{"formula": "RbLi2BiBr3Cl3", "sg": "P1", "case": "+0.5% biaxial strain in the (100) plane", "xc": "DFT-PBEsol", "lowest optical phonon frequency at Γ (imaginary shown as negative) [cm^-1]": 37.68, "average high-frequency dielectric constant": 3.155, "directionally averaged long-wavelength refractive index": 1.776}
{"formula": "Hg3ZnTe4", "sg": "Amm2, #38", "xc": "Stillinger-Weber (force field)", "lowest optical phonon frequency at Γ (imaginary shown as negative) [cm^-1]": 17.30}
{"formula": "YLaO2Te", "sg": "I4mm, #107", "xc": "DFT (LDA)", "lowest optical phonon frequency at Γ (imaginary shown as negative) [cm^-1]": 79.09}
{"formula": "AlB2-type chromium diboride", "case": "+1.5% shear strain between [1-100] and [11-20]", "xc": "DFT-HSE06", "lowest optical phonon frequency at Γ (imaginary shown as negative) [cm^-1]": 424.6}
{"formula": "ZnHg3CdSe5", "sg": "Imm2, #44", "case": "at 8 GPa", "xc": "Stillinger-Weber (force field)", "lowest optical phonon frequency at Γ (imaginary shown as negative) [cm^-1]": 41.02}
{"formula": "hexagonal close-packed lutetium", "observed": "resistivity = 76.6 μΩ cm (in the basal plane, 295 K, handbook value), resistivity = 34.7 μΩ cm (along c, 295 K, handbook value), electron–phonon coupling constant = 0.31", "xc": "DFT-PBEsol", "lowest optical phonon frequency at Γ (imaginary shown as negative) [cm^-1]": 72.51, "phonon-limited basal-plane resistivity at 300 K [μΩ cm]": 52.79, "c-axis resistivity due to electron-phonon scattering at 300 K [μΩ cm]": 23.88, "λ": 0.564, "mean free path of electrons at 300 K [nm]": 2.753}
{"formula": "Cd3MgS4", "sg": "R3m, #160", "case": "-4.5% biaxial strain in the (10-10) plane", "xc": "DFT-PBEsol", "lowest optical phonon frequency at Γ (imaginary shown as negative) [cm^-1]": 27.31}
{"formula": "indium oxide", "sg": "C2/m, #12", "observed": "In2O3 (Ia-3): electronic permittivity = 3.95, refractive index = 2.1", "xc": "DFT-r2SCAN", "lowest optical phonon frequency at Γ (imaginary shown as negative) [cm^-1]": 46.03, "average high-frequency dielectric constant": 4.491, "directionally averaged long-wavelength refractive index": 2.119}
{"formula": "Hf3TiC2N2", "sg": "P-6m2", "xc": "SevenNet-l3i5 (machine-learned potential)", "lowest optical phonon frequency at Γ (imaginary shown as negative) [cm^-1]": 79.73}
{"formula": "AgMn2GaTe4", "sg": "I-42m", "case": "on the lattice of AgMn2InTe4", "xc": "DFT-PBEsol", "lowest optical phonon frequency at Γ (imaginary shown as negative) [cm^-1]": 41.07}
{"formula": "Sn2SeS", "sg": "C2/m, #12", "xc": "PET-OMat-S (machine-learned potential)", "lowest optical phonon frequency at Γ (imaginary shown as negative) [cm^-1]": -48.47}
{"formula": "Ag2TeCl6", "sg": "R-3, #148", "xc": "HSE06+D3(BJ)", "lowest optical phonon frequency at Γ (imaginary shown as negative) [cm^-1]": 17.38}
{"formula": "SnSTe", "sg": "P-6m2, #187", "xc": "r2SCAN+rVV10", "lowest optical phonon frequency at Γ (imaginary shown as negative) [cm^-1]": -89.39}
{"formula": "YHBr2", "sg": "P63/mmc, #194", "case": "+2.4% biaxial strain in the (0001) plane", "xc": "r2SCAN+D3(BJ)", "lowest optical phonon frequency at Γ (imaginary shown as negative) [cm^-1]": 18.90}
{"formula": "Zn2Cd2SeS3", "sg": "C2, #5", "xc": "PET-OMAD-S (machine-learned potential)", "lowest optical phonon frequency at Γ (imaginary shown as negative) [cm^-1]": 58.48}
{"formula": "SnAlAg2", "sg": "P4/mmm, #123", "xc": "DFT (LDA)", "lowest optical phonon frequency at Γ (imaginary shown as negative) [cm^-1]": 52.56}
{"formula": "Ni3Co", "sg": "I4/mmm, #139", "xc": "EAM (force field)", "lowest optical phonon frequency at Γ (imaginary shown as negative) [cm^-1]": 205.3}
{"formula": "In2AgSrGe", "sg": "I4mm, #107", "xc": "SevenNet-l3i5 (machine-learned potential)", "lowest optical phonon frequency at Γ (imaginary shown as negative) [cm^-1]": 40.89}
{"formula": "Cu8Ir", "sg": "I4/mmm, #139", "case": "-0.75% uniaxial strain along [110]", "xc": "DFT-r2SCAN", "lowest optical phonon frequency at Γ (imaginary shown as negative) [cm^-1]": 123.6}
{"formula": "Ni2RuMo", "sg": "I-4m2, #119", "xc": "DFT-PBEsol", "lowest optical phonon frequency at Γ (imaginary shown as negative) [cm^-1]": 159.2, "phonon-limited basal-plane resistivity at 300 K [μΩ cm]": 24.84, "c-axis resistivity due to electron-phonon scattering at 300 K [μΩ cm]": 21.80, "λ": 0.402, "mean free path of electrons at 300 K [nm]": 4.776}
{"formula": "BFCl2", "sg": "Cmcm", "case": "at 1.5 GPa", "xc": "rVV10", "lowest optical phonon frequency at Γ (imaginary shown as negative) [cm^-1]": 48.28}
{"formula": "Ba2CdGa2O6", "sg": "C2/m", "xc": "HISS", "lowest optical phonon frequency at Γ (imaginary shown as negative) [cm^-1]": -48.06}
{"formula": "AlCo2Sc", "sg": "Fm-3m, #225", "xc": "DFT-PBEsol", "lowest optical phonon frequency at Γ (imaginary shown as negative) [cm^-1]": 224.8}
{"formula": "ZnCu2CdBa", "sg": "I-4m2, #119", "case": "on the lattice of BaCdAu2Zn", "xc": "DFT-HSE06", "lowest optical phonon frequency at Γ (imaginary shown as negative) [cm^-1]": 70.82}